{"compound": "ZnGaAlO4", "space_group": "Imma, #74", "method": "MACE-MPA-0+D3(BJ) (machine-learned potential)", "arithmetic mean of the Voigt and Reuss shear moduli [GPa]": 85.22, "polycrystalline Young's modulus (Hill) [GPa]": 221.9, "Hill-averaged Poisson ratio": 0.302, "polycrystalline longitudinal elastic wave velocity vl [km s⁻¹]": 7.519, "vt (polycrystal) [km s⁻¹]": 4.006, "Debye temperature ΘD from the average sound velocity [K]": 616.4}
{"compound": "MoCoGe", "space_group": "P-62m, #189", "method": "MACE-MPA-0 (machine-learned potential)", "arithmetic mean of the Voigt and Reuss shear moduli [GPa]": 70.66, "polycrystalline Young's modulus (Hill) [GPa]": 191.2, "C11 [GPa]": 288.8, "C12 [GPa]": 170.1, "C13 [GPa]": 188.2, "C33 [GPa]": 282.4}
{"compound": "In3Ga", "space_group": "Cmmm", "method": "PET-OMat-S (machine-learned potential)", "arithmetic mean of the Voigt and Reuss shear moduli [GPa]": 7.53, "polycrystalline Young's modulus (Hill) [GPa]": 21.12}
{"compound": "CsCl-type NiSi", "method": "PET-OMat-S (machine-learned potential)", "arithmetic mean of the Voigt and Reuss shear moduli [GPa]": 10.51, "polycrystalline Young's modulus (Hill) [GPa]": 30.90, "total energy with respect to the P213 structure [meV/atom]": 119.8, "Hill-averaged Poisson ratio": 0.470, "experiment": "NiSi (Pnma): Young's modulus = 132 GPa (average for polycrystalline thin film)"}
{"compound": "TiMoN2", "space_group": "P-3m1, #164", "method": "MACE-MPA-0 (machine-learned potential)", "arithmetic mean of the Voigt and Reuss shear moduli [GPa]": 151.8, "polycrystalline Young's modulus (Hill) [GPa]": 396.7, "C11 [GPa]": 552.4, "C12 [GPa]": 230.3, "C13 [GPa]": 221.4, "C33 [GPa]": 622.4}
{"compound": "wurtzite InSb", "space_group": "P6_3mc, #186", "method": "vdW-DF-C09", "remark": "doubtful", "arithmetic mean of the Voigt and Reuss shear moduli [GPa]": 17.04, "polycrystalline Young's modulus (Hill) [GPa]": 45.12, "C11 [GPa]": 66.07, "C12 [GPa]": 36.35, "C13 [GPa]": 23.92, "C33 [GPa]": 82.90, "experiment": "InSb (zincblende, F-43m): shear modulus = 24.2 GPa (isotropic polycrystal average), Young's modulus = 61.9 GPa (isotropic polycrystal average)"}
{"compound": "LuAl3C3", "space_group": "P6_3/mmc, #194", "system": "in the unit cell of ScAl3C3", "method": "PET-MAD-S 1.6 (machine-learned potential)", "arithmetic mean of the Voigt and Reuss shear moduli [GPa]": 151.4, "polycrystalline Young's modulus (Hill) [GPa]": 353.3, "C11 [GPa]": 375.5, "C12 [GPa]": 90.94, "C13 [GPa]": 77.06, "C33 [GPa]": 351.4}
{"compound": "ZrGeO4", "space_group": "P4/nbm, #125", "method": "SevenNet-0 (machine-learned potential)", "arithmetic mean of the Voigt and Reuss shear moduli [GPa]": 70.34, "polycrystalline Young's modulus (Hill) [GPa]": 191.0, "Hill-averaged Poisson ratio": 0.357, "polycrystalline longitudinal elastic wave velocity vl [km s⁻¹]": 7.348, "vt (polycrystal) [km s⁻¹]": 3.460, "Debye temperature ΘD from the average sound velocity [K]": 525.6}
{"compound": "ordered PtPdGe0.5Si1.5", "space_group": "Pm, #6", "method": "PET-OMat-S (machine-learned potential)", "arithmetic mean of the Voigt and Reuss shear moduli [GPa]": 56.08, "polycrystalline Young's modulus (Hill) [GPa]": 149.5, "Hill-averaged Poisson ratio": 0.333, "polycrystalline longitudinal elastic wave velocity vl [km s⁻¹]": 4.712, "vt (polycrystal) [km s⁻¹]": 2.356, "Debye temperature ΘD from the average sound velocity [K]": 314.8}
{"compound": "ordered Cd0.5Hg0.5Te", "space_group": "P-4m2, #115", "method": "PET-MAD-S 1.6 (machine-learned potential)", "arithmetic mean of the Voigt and Reuss shear moduli [GPa]": 9.30, "polycrystalline Young's modulus (Hill) [GPa]": 25.80, "C11 [GPa]": 56.29, "C12 [GPa]": 23.56, "C13 [GPa]": 35.12, "C33 [GPa]": 44.33}
{"compound": "FeCo2Ni", "space_group": "Cmmm", "method": "EAM (force field)", "arithmetic mean of the Voigt and Reuss shear moduli [GPa]": 56.78, "polycrystalline Young's modulus (Hill) [GPa]": 152.6, "Hill-averaged Poisson ratio": 0.343, "polycrystalline longitudinal elastic wave velocity vl [km s⁻¹]": 5.249, "vt (polycrystal) [km s⁻¹]": 2.563, "Debye temperature ΘD from the average sound velocity [K]": 383.5}
{"compound": "ZnO", "space_group": "Fm-3m", "system": "on the lattice of NiO", "method": "DFT-LDA", "arithmetic mean of the Voigt and Reuss shear moduli [GPa]": 106.2, "polycrystalline Young's modulus (Hill) [GPa]": 290.0, "C11 [GPa]": 558.9, "C12 [GPa]": 259.1, "C44 [GPa]": 84.06, "experiment": "unstrained ZnO (P63mc): Young's modulus = 124 GPa (298 K); unstrained ZnO (zincite, P63mc): shear modulus = 46.8 GPa (single crystal, 298 K)"}
{"compound": "Zn5HgTe6", "space_group": "P3m1, #156", "method": "PET-OMat-S (machine-learned potential)", "arithmetic mean of the Voigt and Reuss shear moduli [GPa]": 18.14, "polycrystalline Young's modulus (Hill) [GPa]": 47.22, "C11 [GPa]": 67.84, "C12 [GPa]": 27.18, "C13 [GPa]": 22.72, "C33 [GPa]": 75.68}
{"compound": "ordered GaP0.5Sb0.5", "space_group": "P-4m2, #115", "method": "r2SCAN meta-GGA", "arithmetic mean of the Voigt and Reuss shear moduli [GPa]": 43.13, "polycrystalline Young's modulus (Hill) [GPa]": 106.9, "C11 [GPa]": 134.0, "C12 [GPa]": 23.04, "C13 [GPa]": 47.49}
{"compound": "SnSi2Ge3", "space_group": "P3m1, #156", "method": "SevenNet-l3i5 (machine-learned potential)", "arithmetic mean of the Voigt and Reuss shear moduli [GPa]": 28.57, "polycrystalline Young's modulus (Hill) [GPa]": 74.94, "C11 [GPa]": 107.1, "C12 [GPa]": 48.30, "C13 [GPa]": 43.60, "C33 [GPa]": 110.6}
{"compound": "ordered Sc0.75In0.25N", "space_group": "I4/mmm, #139", "method": "DFT (PBE)", "arithmetic mean of the Voigt and Reuss shear moduli [GPa]": 128.9, "polycrystalline Young's modulus (Hill) [GPa]": 314.7, "C11 [GPa]": 331.2, "C12 [GPa]": 116.4, "C13 [GPa]": 117.9}
{"compound": "GeSi2", "space_group": "P-3m1, #164", "method": "GFN1-xTB (tight binding)", "arithmetic mean of the Voigt and Reuss shear moduli [GPa]": 41.56, "polycrystalline Young's modulus (Hill) [GPa]": 106.4, "C11 [GPa]": 142.6, "C12 [GPa]": 53.04, "C13 [GPa]": 46.50, "C33 [GPa]": 148.6}
{"compound": "CaSrO4", "space_group": "I422", "method": "MACE-MPA-0 (machine-learned potential)", "arithmetic mean of the Voigt and Reuss shear moduli [GPa]": 31.59, "polycrystalline Young's modulus (Hill) [GPa]": 85.23, "C11 [GPa]": 133.7, "C12 [GPa]": 124.7, "C13 [GPa]": 25.36, "C33 [GPa]": 227.9}
{"compound": "In2CN", "space_group": "R-3m, #166", "system": "in the unit cell of Sc2CN", "method": "PET-OMat-S (machine-learned potential)", "arithmetic mean of the Voigt and Reuss shear moduli [GPa]": 104.7, "polycrystalline Young's modulus (Hill) [GPa]": 271.4, "C11 [GPa]": 372.0, "C12 [GPa]": 163.4, "C13 [GPa]": 140.2, "C33 [GPa]": 362.6}
{"compound": "Al4NP2As", "space_group": "R3m", "method": "GFN1-xTB (tight binding)", "arithmetic mean of the Voigt and Reuss shear moduli [GPa]": 31.48, "polycrystalline Young's modulus (Hill) [GPa]": 82.30, "C11 [GPa]": 122.2, "C12 [GPa]": 51.59, "C13 [GPa]": 40.35, "C33 [GPa]": 131.8}
{"compound": "CsCl-type RuSi", "space_group": "Pm-3m, #221", "method": "PET-MAD-S 1.6 (machine-learned potential)", "arithmetic mean of the Voigt and Reuss shear moduli [GPa]": 128.9, "polycrystalline Young's modulus (Hill) [GPa]": 325.5, "C11 [GPa]": 436.5, "C12 [GPa]": 124.3, "C44 [GPa]": 113.4, "Hill-averaged Poisson ratio": 0.262}
{"compound": "LiSbS2", "space_group": "P-3m1, #164", "method": "PET-MAD-S 1.6+D3(BJ) (machine-learned potential)", "arithmetic mean of the Voigt and Reuss shear moduli [GPa]": 28.24, "polycrystalline Young's modulus (Hill) [GPa]": 70.79, "C11 [GPa]": 97.38, "C12 [GPa]": 31.02, "C13 [GPa]": 21.70, "C33 [GPa]": 88.21}
{"compound": "Mg2GeSiO6", "space_group": "R3", "method": "SevenNet-0 (machine-learned potential)", "arithmetic mean of the Voigt and Reuss shear moduli [GPa]": 93.67, "polycrystalline Young's modulus (Hill) [GPa]": 238.7, "C11 [GPa]": 357.5, "C12 [GPa]": 140.3, "C13 [GPa]": 78.91, "C33 [GPa]": 293.7}
{"compound": "zinc-blende GaP", "method": "RPBE+D3", "arithmetic mean of the Voigt and Reuss shear moduli [GPa]": 49.16, "polycrystalline Young's modulus (Hill) [GPa]": 122.8, "C11 [GPa]": 126.0, "C12 [GPa]": 59.17, "C44 [GPa]": 63.66, "experiment": "shear modulus = 55.3 GPa (isotropic average of measured elastic constants), Young's modulus = 142.9 GPa (zincblende, isotropic polycrystal average), C11 = 140.5 GPa (zinc blende, 300 K), C12 = 62.03 GPa, C44 = 70.33 GPa (single crystal, 300 K)"}